We ran HISS on SnGe5N8 (space group F-43m) (biaxial ε∥ = +0.8%, (001) plane) and found that its calculated VBM–CBM gap is 3.76 eV.

We ran DFT-r2SCAN on open-framework silicon (Si24) (-0.8% [010] uniaxial strain) and found that its calculated VBM–CBM gap is 0.65 eV. When unstrained Si (Cmcm) is measured, the band gap is 1.29 eV (powder, optical absorption edge).